- La3Tl3Se2STe3 [Cm]: sX-LDA calculated Eg^dir 1.802 eV
- rhombohedral Ra4SbP3H4 [R3m, #160]: DD-PBE0 calculated Eg^dir 1.644 eV
- orthorhombic Tl3NbO4 [Imm2, #44], at 4 gigapascals: GAM calculated Eg^dir 2.622 eV
- CdI2-type SiS2 [P-3m1, #164], sheared by +1.2% between the [11-20] and [0001] axes: DD-r²SCANH calculated Eg^dir 3.152 eV
- β-SrCN2 [R-3m, #166], sheared by +3.6% between the [11-20] and [0001] axes: MN12-SX calculated Eg^dir 4.435 eV
- Ga4P3As [P3m1]: HSE06 hybrid DFT calculated Eg^dir 1.754 eV
- Ga2CS [P-4m2], on the lattice of Al2CS: HSE06 hybrid DFT calculated Eg^dir 2.779 eV
- monoclinic In4AlGaN6 [Pm, #6], uniaxially strained by +1% along [100]: DD-r²SCANH calculated Eg^dir 1.404 eV
- monoclinic C5Si3 [Pm, #6]: DFT-LDA calculated Eg^dir 1.948 eV
- Ag2GaBSe4 [I-4]: HSEsol calculated Eg^dir 1.831 eV
- Sc2InAlN4 [R3m]: evGW0@r²SCAN calculated Eg^dir 2.946 eV
- orthorhombic InTaO4 [Cmmm, #65]: HSE06 hybrid DFT calculated Eg^dir 4.131 eV
- orthorhombic InGaO3 [Pcca, #54]: N12-SX calculated Eg^dir 3.362 eV; vs lab value: InGaO3 (β-Ga2O3 type, C2/m): band gap = 3.3 eV (approximate)
- orthorhombic Cd2Hg3S3Se2 [Imm2, #44]: HSEsol calculated Eg^dir 0.677 eV
- monoclinic AgInTe2O8 [C2/m, #12], +3% (001) biaxial strain: r2SCAN meta-GGA (remark: doubtful: it relaxed to a cell whose proportions differ from the given one's by over 8%) calculated Eg^dir 0.492 eV
- SrSeS [Cmcm]: rev-vdW-DF2 calculated Eg^dir 0.650 eV
- BiSb3Te6 [R3m]: DFT-LDA calculated Eg^dir 0.184 eV; vs lab value: BiSb3Te6 (alloy, R-3m): band gap = 0.17 eV (FTIR absorption edge)
- tetragonal AgCuZnSiSe4 [I-4, #82], -0.5% (100) biaxial strain: HSE12 calculated Eg^dir 1.810 eV, elastic strain energy 0.252 meV per atom, half-trace of the in-plane stress tensor (compression negative) -0.355 GPa
- trigonal Lu3YO6 [P3m1, #156]: DD-r²SCANH calculated Eg^dir 6.737 eV
- rhombohedral GaBiTe2 [R-3m, #166]: DFT-LDA (remark: doubtful: the gap is so narrow that the bands may be crossed or inverted) calculated Eg^dir 0.204 eV
- tetragonal Ba2SH2 [I4/mmm, #139]: HSE06 hybrid DFT calculated Eg^dir 3.383 eV
- tetragonal GaAsO4 [I-4, #82]: DD-r²SCANH calculated Eg^dir 8.288 eV
- cubic TiCoCuSn [F-43m, #216]: DFT-LDA (remark: doubtful: the gap is so narrow that the bands may be crossed or inverted) calculated Eg^dir 0.912 eV
- monoclinic Si4Ge3Sn [Cm, #8], -1% (001) biaxial strain: HSE06 hybrid DFT (remark: doubtful) calculated Eg^dir 0.892 eV